Calculated properties

Formula & Space group & Case & expt. & Theory & Remark & Result \\
\hline
orthorhombic magnesium cadmium oxide (Mg4CdO5) & Immm, no. 71 & at 4 GPa & - & SevenNet-l3i5+D3(BJ) (machine-learned potential) & without LO-TO splitting & highest phonon wavenumber at q = 0 (without LO–TO splitting) 635 cm⁻¹ \\
TiOS & P3m1 & - & - & vdW-DF & - & formation enthalpy -2.31 eV atom⁻¹ \\
hexagonal SiGe & P-6m2, no. 187 & - & Si0.5Ge0.5 (diamond-type random alloy, Fd-3m): highest zone-centre phonon = 490 cm⁻¹ (film, 300 K, Raman scattering) & PET-OMat-S (machine-learned potential) & without LO-TO splitting & highest phonon wavenumber at q = 0 (without LO–TO splitting) 448 cm⁻¹ \\
CuCl2 & - & sheet, +1% biaxial strain in its plane & - & PBEsol & doubtful & energy relative to the unstrained structure 0.869 meV atom⁻¹; average in-plane stress (tensile positive) 0.368 N/m \\
rhombohedral Pb2SeTe & R-3m, no. 166 & - & PbSe0.5Te0.5 (alloy, Fm-3m): band gap = 0.3 eV (300 K, optical gap) & PBE0 & - & computed bandgap energy 1.62 eV \\
orthorhombic NiNbPAs & Pnma, no. 62 & - & - & PBE & - & total magnetic moment per atom 0.00 μB per atom \\
orthorhombic InBAsSb & Pmm2, no. 25 & - & - & PET-OMat-S (machine-learned potential) & doubtful: it relaxed to a cell whose proportions differ from the given one's by over 8% & modulus of rigidity (Hill average) 14.41 GPa; polycrystalline Young's modulus (Hill) 39.98 GPa \\
orthorhombic chromium indium fluoride (CrInF5) & Immm, no. 71 & - & - & PBEsol & - & length of lattice vector b 6.558 Å \\
Ag3AuI4 & P3m1 & -0.5% biaxial strain in the (0001) plane & - & GFN1-xTB (tight binding) & doubtful: it relaxed to a cell whose proportions differ from the given one's by over 8% & average in-plane stress (tensile positive) -0.898 GPa \\
tetragonal sodium zinc arsenide (NaZnAs) & P4/nmm, no. 129 & +2.25% biaxial strain parallel to (001), zero out-of-plane strain & - & LDA & - & frequency of the lowest Γ-point optical mode (negative values denote imaginary frequencies) 63.89 cm⁻¹ \\
rhombohedral magnesium cadmium tin oxide (MgCdSn2O6) & R3, no. 146 & at 8 GPa & - & PBE & - & computed bandgap energy 1.85 eV \\
orthorhombic titanium tantalum molybdenum selenide (Ti2TaMoSe8) & Pmm2, no. 25 & +2.4% biaxial strain parallel to (010), zero out-of-plane strain & - & rev-vdW-DF2 & - & DOS near EF (about ±0.4 eV) 0.565 states/eV per atom; energy relative to the unstrained structure 13.23 meV atom⁻¹; average in-plane stress (tensile positive) 4.034 GPa \\
rhombohedral Al2PAs & R3m, no. 160 & - & - & LDA & without LO-TO splitting & highest phonon wavenumber at q = 0 (without LO–TO splitting) 422 cm⁻¹ \\
trigonal elemental selenium & P3121, no. 152 & +1.5% biaxial strain parallel to (0001), zero out-of-plane strain & unstrained Se (P3221): smallest direct gap = 1.95 eV (at an unstated temperature) & HSE06 & - & computed lowest direct band-gap energy E_dir 1.271 eV \\
rhombohedral Cs6OCl4 & R-3c, no. 167 & - & volume = 38.18 Å³/atom (diffraction) & MACE-MPA-0 (machine-learned potential) & - & volume 40.8 Å³ per atom \\
InBSb2 & R3m & - & - & r2SCAN & - & volume 26.3 Å³ per atom \\